First-principles data

Compound; Symmetry; System; Functional; Remark; Result; experiment
V2CoNiSi2; P-4m2, no. 115; ε_biax = +1% in the (001) plane; WC; -; "electronic density of states near the Fermi level (within about 0.2 eV) 1.092 states/eV per atom; largest single-site spin moment (m_max) 0.169 μ_B"; -
CoNiAl6; R3m, no. 160; -; SevenNet-0 (machine-learned potential); -; average volume per atom 14.8 A^3/atom; -
PdTe; F-43m, no. 216; -; DFT (LDA); doubtful: it includes the strain energy of another functional's geometry; E_f -0.01 eV per atom; PdTe (P63/mmc): formation enthalpy -9 kcal/mol (298 K)
InGa2AlAs4; Pm; +1.5% uniaxial strain along [100], other dimensions held; DFT-PBEsol; -; "strain energy 1.858 meV/atom; uniaxial tensile stress (negative in compression) 1.726 GPa"; -
MgZnS2; P-4m2, no. 115; under biaxial strain of +1.5% in the (001) plane, other dimensions fixed; GW (G0W0@HSE06); -; calculated smallest valence-to-conduction band gap at the same k-point 4.468 eV; -
NbTiMoTe6; P3m1; -; rev-vdW-DF2; -; average volume per atom 27.3 A^3/atom; -
ScHfIn4; F-43m; -; DFT-r2SCAN; -; E_f -0.09 eV per atom; -
HfZr3P4; P3m1, no. 156; -; DFT-PBEsol; -; calculated band gap 0.00 eV; -
MgHg5Te6; P3m1, no. 156; -; DFT-HSE06; -; calculated band gap 0.25 eV; -
MgHg2F6; P-31m, no. 162; -; DFT-PBEsol; -; "crystallographic density D_x 7.115 g/cm3; mean NN distance 2.086 Å; cell length a 5.679 Å; cell parameter along the c axis 4.508 Å; ⟨d⟩ from the Hg site to its 6 NNs 2.314 Å"; -
Ta2Ge; I4/mmm, no. 139; keeping the Ta2Sn lattice; DFT-r2SCAN; -; K_0 118 GPa; -
VWCr4; Pmma, no. 51; -; PET-OMat-S (machine-learned potential); -; lowest optical phonon frequency at Γ (imaginary shown as negative) 101.2 cm⁻¹; -
In4HgTe3; P2/c, no. 13; -; DFT-HSE06; -; calculated band gap 0.00 eV; -
K2PdS2; Immm; -; DFT-r2SCAN; -; average volume per atom 24.2 A^3/atom; -
COS; R3m; -; PET-MAD-S 1.6+D3(BJ) (machine-learned potential); -; average volume per atom 21.4 A^3/atom; -
Al2TeSe; P-3m1, no. 164; -; rev-vdW-DF2; -; E_f -0.55 eV per atom; -
CH6BF4N3; R3m, no. 160; -; GAM; -; calculated smallest valence-to-conduction band gap at the same k-point 5.762 eV; optical gap 6.42 eV (UV transmission cut-off edge)
LuSbO4; I4_1/amd, no. 141; keeping the LuVO4 lattice; DD-PBE0; -; calculated band gap 5.12 eV; -
Co2PdFe4; I4mm; -1.6% biaxial strain in the (110) plane; DFT-PBEsol; -; calculated band gap 0.00 eV; -
Pt3AgCu4; Pmm2, no. 25; uniaxially strained by -2% along [010]; DFT-r2SCAN; -; "first-shell Cu bond distance (max.) 2.874 Å; mean ε_trans 0.857 %"; -
HfFe4Cu; F-43m; -; DFT-HSE06; -; average volume per atom 14.2 A^3/atom; -
C7H8N4Te; P2_1, no. 4; -; HSE06+D3; -; calculated smallest valence-to-conduction band gap at the same k-point 2.444 eV; -
Ca8Co; Fm-3m; -0.75% uniaxial strain along [110]; PET-OMAD-S (machine-learned potential); -; average volume per atom 36.3 A^3/atom; -
SrAg2Te2; C2/c, no. 15; -; DFT-PBEsol; -; average volume per atom 30.0 A^3/atom; -